Simulation summary

Ni$_{17}$Y$_2$ (R$\bar{3}$m)
functional: PBE
largest atom-resolved magnetic moment: 0.51 μ_B
volume magnetization μ$_{0M}$: 0.34 T
absolute DOS spin polarization at E$_F$: 68 %
energy by which FM order is favored over the best competing order: 17 meV per magnetic atom
expt.: Ni17Y2 (P63/mmc): saturation moment per atom 0.26 μB

CsCuO (Cmcm)
functional: HSE06
average volume per atom: 27.0 Å³/atom
expt.: volume 25.60 Å³/atom (diffraction)

KCuZnF6 (Imma)
functional: r2SCAN
net magnetic moment μ: 0.00 Bohr magnetons per atom

OsPtTi$_6$ (Pm$\bar{3}$)
functional: PBE
ρ$_{calc}$: 8.77 g/cm^3
signed distance to the hull of all other phases (positive above): 20 meV/atom
cohesive energy per atom: 6.19 eV/atom
electronic density of states at the Fermi level N(E$_F$): 1.28 per eV per atom

Pt$_2$Y$_3$ (R$\bar{3}$)
functional: r2SCAN
net magnetic moment μ: 0.00 Bohr magnetons per atom

BiIrF6 (R-3)
functional: r2SCAN
ρ$_{calc}$: 9.12 g/cm^3
signed distance to the hull of all other phases (positive above): 95 meV/atom
cohesive energy per atom: 3.81 eV/atom

CrO$_6$Rh$_2$V (R3)
functional: r2SCAN
ρ$_{calc}$: 6.59 g/cm^3
signed distance to the hull of all other phases (positive above): 75 meV/atom
cohesive energy per atom: 5.33 eV/atom

MnO$_6$V$_5$ (Pmmm)
functional: r2SCAN+U
E$_f$: -2.10 eV/atom

Rb$_2$Te$_2$ (P$\bar{6}$2m)
functional: r2SCAN+rVV10
ρ$_{calc}$: 3.79 g/cm^3
cohesive energy per atom: 2.67 eV/atom

GeHoPd$_2$ (Pnma)
functional: PBE
bulk modulus K: 119 GPa

LaSn2 (P6/mmm)
functional: PBE
net magnetic moment μ: 0.00 Bohr magnetons per atom

Ba$_2$Ca$_2$OP$_2$ (I4/mmm)
functional: diffusion Monte Carlo on cohesion (with LDA's fixed nodes, against r2SCAN+rVV10)
DMC correction to E$_{coh}$: -0.30 eV/atom

Bi$_2$Se$_5$Tl$_3$ (C2/m)
functional: r2SCAN+rVV10
E$_f$: -0.44 eV/atom

BiSb$_3$Te$_6$ (R3m)
functional: r2SCAN+D4
ρ$_{calc}$: 6.60 g/cm^3
signed distance to the hull of all other phases (positive above): -2 meV/atom

AgMnO$_2$ (C2/m)
functional: r2SCAN
ρ$_{calc}$: 6.48 g/cm^3
signed distance to the hull of all other phases (positive above): 82 meV/atom
cohesive energy per atom: 4.37 eV/atom

tetragonal thallium monoselenide
functional: r2SCAN+rVV10
average volume per atom: 28.3 Å³/atom
expt.: volume 28.02 Å³/atom (diffraction)

CsF$_6$NaZr (Cmc2$_1$)
functional: HSE06
computed bandgap: 9.21 eV

NaO$_4$Ti$_2$ (Pmmn)
functional: r2SCAN+U
remark: the magnetic order is undecided
net magnetic moment μ: 0.00 Bohr magnetons per atom

Ac$_2$CrFeO$_6$ (R$\bar{3}$)
functional: r2SCANh
net magnetic moment μ: 0.20 Bohr magnetons per atom

Ba$_2$Cl$_6$Mg (Fm$\bar{3}$m)
functional: r2SCAN+rVV10
ρ$_{calc}$: 3.79 g/cm^3
signed distance to the hull of all other phases (positive above): 51 meV/atom
cohesive energy per atom: 4.28 eV/atom

Al$_2$BeO$_6$V (Pna2$_1$)
functional: r2SCAN+U
remark: the magnetic order is undecided
net magnetic moment μ: 0.10 Bohr magnetons per atom

CuSi2O5 (Imma)
functional: r2SCAN
remark: the magnetic order is undecided
net magnetic moment μ: 0.12 Bohr magnetons per atom

BiKO$_6$Ti$_2$ (I4mm)
functional: r2SCAN+rVV10
E$_f$: -2.72 eV/atom

AuHP (R$\bar{3}$m)
functional: r2SCAN
ρ$_{calc}$: 5.11 g/cm^3
signed distance to the hull of all other phases (positive above): 59 meV/atom
cohesive energy per atom: 3.10 eV/atom